First-principles data

Sc$_4$RhCu$_2$In (R-3m, rhombohedral)
functional: DFT-PBEsol
volume: 17.8 Å3/atom

MgCoPt$_2$B (P4/mmm, tetragonal)
functional: DFT-r2SCAN
remark: doubtful: the cell is unstable against strain in DFT
elastic constant C$_{11}$: 387.7 GPa
elastic constant C$_{12}$: 104.6 GPa
elastic constant C$_{13}$: 99.98 GPa
elastic constant C$_{33}$: 329.3 GPa
elastic constant C$_{44}$: 65.96 GPa

InSbF$_6$ (C2/m, monoclinic), +3% uniaxial strain along [100]
functional: DFT-HSE06
lattice parameter a: 10.62 angstrom
b lattice parameter: 6.011 angstrom
c: 6.051 angstrom
density: 3.751 g/cc
avg. NN distance r$_{NN}$: 2.101 angstrom
minimum first-shell distance around In: 2.088 angstrom

Ti5In4Si (P4/mmm)
functional: DFT (LDA)
near-Fermi-level density of states (DOS, window half-width ≈ 0.2 eV): 0.806 states/eV per atom

TeO2 (Ima2), +3% shear strain between [001] and [100]
functional: DFT-HSE06
computed bandgap energy: 3.90 eV
expt.: unstrained TeO2 (amorphous): optical gap 3.79 eV (UV optical absorption)

FeBi$_2$F$_8$ (C2/m, monoclinic), +0.5% biaxial strain in the (001) plane
functional: DFT-PBEsol
net magnetic moment μ: 0.36 μB per atom

FePt$_2$ (I4$_1$/amd, tetragonal), spins ferromagnetic
functional: DFT-HSE06
net magnetic moment μ: 1.40 μB per atom

MoRh2Co (Cmcm)
functional: DFT-PBEsol
reflectance at 589 nm: 68.10 %
index of refraction at 589 nm: 5.192
k (589 nm): 5.174
index of refraction at 193 nm: 0.918
k (193 nm): 2.564

Fe$_3$Si$_2$ (R-3m, rhombohedral), -2.25% biaxial strain in the (0001) plane
functional: DFT-r2SCAN
net magnetic moment μ: 1.20 μB per atom

La$_2$Ir$_3$CuAl$_4$ (P-4m2, tetragonal)
functional: optPBE-vdW
formation enthalpy: -0.81 eV/atom

NbSn$_3$SSe$_7$ (P3m1, trigonal)
functional: PBEsol+DMFT
largest screened d-shell local moment in the paramagnetic phase: 0.283 μB
largest unscreened (instantaneous) d-shell local moment: 1.724 μB
quasiparticle mass renormalization: 1.212

CrB-type NbB, +1.5% biaxial strain in the (001) plane
functional: DFT-r2SCAN
volume: 11.7 Å3/atom
expt.: unstrained NbB (Cmcm): volume 11.39 Å³/atom (diffraction)